Calculated properties

[r2SCAN] CuGa2PSe2 [I-4m2, tetragonal]: min. optical phonon freq. at Γ (imag. as negative) = 64.66 1/cm, κ_l,avg (300 K) = 9.741 W/(m·K), in-plane (⊥ c) lattice thermal conductivity at 300 K = 11.09 W/(m·K), lattice thermal conductivity (κ_xx + κ_yy + κ_zz)/3 at 300 K with one isotope per element = 9.912 W/(m·K)
[PBEsol] VPt5 [Cmmm, orthorhombic], on the lattice of TiPt5: net magnetization = 0.10 μB per atom
[PBEsol] MoRhCu [Imm2, orthorhombic]: bulk elastic modulus = 258 GPa
[r2SCAN+rVV10] TiSeTe [P-3m1, trigonal]: D(E) averaged from about 0.2 eV below to about 0.2 eV above E_F = 0.402 states/eV per atom
[r2SCAN] Ru2RhNiAl4 [Pmm2], -3% uniaxial strain along [100]: calculated band gap = 0.00 eV
[LDA] V4ZnC2Sb [P-6m2, hexagonal]: heat of formation = -0.35 eV/atom
[r2SCAN+D3(BJ)+SOC] VNb2CN2 [I4/mmm, tetragonal], on the lattice of TiNb2CN2: D(E) averaged from about 0.2 eV below to about 0.2 eV above E_F = 0.510 states/eV per atom
[HSEsol] MnCuGa [P63/mmc, hexagonal], +0.8% biaxial strain in the (11-20) plane: net magnetization = 1.31 μB per atom
[LAK] RhCuAl2 [P63mc, hexagonal]: V/N = 14.7 Å³/atom
[MACE-MPA-0 (machine-learned potential)] KNbSe3 [R-3, rhombohedral] (remark: doubtful): Voigt–Reuss–Hill shear modulus = 6.38 GPa, Young's modulus E in the Hill approximation = 17.30 GPa, Poisson's ratio (Voigt–Reuss–Hill average) = 0.355, longitudinal wave velocity of the polycrystalline aggregate = 2.707 km/s, aggregate shear-wave velocity V_S = 1.283 km/s, elastic Debye temperature θ_D = 135.9 K
[HSE06] ordered Mg0.5Cd0.5S [P4/mmm, tetragonal], on the lattice of MgCdSe2: calculated minimum vertical band gap = 1.957 eV
[PBEsol] CaAgSb [P63mc, hexagonal]: a = 4.692 Å, lattice parameter c = 7.546 Å, ρ = 6.225 g/cm^3, mean nearest-neighbour distance = 2.892 Å
[sX-LDA] zinc-blende BeS [F-43m], -1% biaxial strain in the (110) plane: calculated minimum vertical band gap = 6.385 eV, strain-induced change in total energy = 2.268 meV per atom, mean in-plane stress (negative in compression) = -2.499 GPa
[HLE16] Cd2Zn2S3Se [R3m, rhombohedral]: direction-averaged hole mass m_h (harmonic mean) = 0.593 m0
[r2SCAN] Ta3Al2 [P4/mbm, tetragonal]: heat of formation = -0.28 eV/atom
[HSE06] PbF3 [Fm-3m, cubic]: V/N = 22.9 Å³/atom
[r2SCAN+D3(BJ)] Ag4CaAs2 [R-3m]: D(E) averaged from about 0.2 eV below to about 0.2 eV above E_F = 0.094 states/eV per atom
[HSE06] V2IrC [R3m], +1% uniaxial strain along [11-20]: D(E) averaged from about 0.2 eV below to about 0.2 eV above E_F = 0.246 states/eV per atom, average band velocity magnitude at E_F = 5.002 10⁵ m/s, strain-induced change in total energy = 1.641 meV per atom, longitudinal stress in uniaxial tension (+) or compression (−) = 4.654 GPa
[HSE06] CuSnAsTe [R3m]: heat of formation = -0.18 eV/atom
[HSE06] ordered ZrIn0.5Ga0.5 [P4/mmm, tetragonal]: elastic modulus C13 = 68.57 GPa, elastic modulus C33 = 178.4 GPa, elastic modulus C44 = 84.34 GPa, Poisson's ratio (Voigt–Reuss–Hill average) = 0.270, longitudinal wave velocity of the polycrystalline aggregate = 4.946 km/s, aggregate shear-wave velocity V_S = 2.777 km/s
[HSE06] Zn3IrAu2 [P4/mmm, tetragonal]: D(E) averaged from about 0.2 eV below to about 0.2 eV above E_F = 0.192 states/eV per atom, Voigt–Reuss–Hill shear modulus = 54.60 GPa, Young's modulus E in the Hill approximation = 145.2 GPa, elastic modulus C11 = 215.3 GPa, elastic modulus C12 = 106.8 GPa, elastic modulus C13 = 116.5 GPa
[PBEsol] Cd3SSeTe [Imm2, orthorhombic] (remark: without LO-TO splitting): ω_max(Γ) = 246 1/cm
[HSE06] IrIn2 [P4/mmm, tetragonal] (remark: doubtful: it includes the strain energy of another functional's geometry): heat of formation = -0.24 eV/atom
[ωB97X] Te4As3PI4 [P3m1, trigonal], +2.4% uniaxial strain along [1-100], other dimensions held: calculated band gap = 4.72 eV
[HSE06] WNi2 [Cmcm]: D(E) averaged from about 0.2 eV below to about 0.2 eV above E_F = 0.276 states/eV per atom
[WC] BaTiP2S8 [P-3]: calculated band gap = 0.78 eV
[r2SCAN] L12 Pt3In [Pm-3m, cubic], +3.6% uniaxial strain along [001]: ρ = 17.79 g/cm^3, mean nearest-neighbour distance = 2.803 Å, d_min(In–first shell) = 2.803 Å, maximum first-shell bond length around indium = 2.873 Å, mean ε_trans = -1.256 % [expt.: unstrained Pt3In (yixunite, Pm-3m): density = 18.33 g/cm³]
[PBEsol] In2GaBBi2Sb2 [Pmm2, orthorhombic] (remark: without LO-TO splitting): ω_max(Γ) = 485 1/cm
[GFN1-xTB (tight binding)] cubic boron monoarsenide, at 6 GPa: V/N = 12.6 Å³/atom [expt.: BAs (F-43m) at ambient pressure: volume = 13.63 Å³/atom (diffraction)]
[HSE06] AgHg2GaTe4 [I-42m]: calculated minimum vertical band gap = 0.550 eV, direction-averaged hole mass m_h (harmonic mean) = 0.151 m0
[PBEsol] MgZnSn2Se3Te [Cm, monoclinic]: heat of formation = -0.54 eV/atom
[r2SCAN] TiAu4 [I4/m, tetragonal], +2.4% biaxial strain in the (110) plane, other dimensions held (remark: doubtful: the average over energy may be far from the value at the Fermi level itself, and can even change the other way): D(E) averaged from about 0.2 eV below to about 0.2 eV above E_F = 0.663 states/eV per atom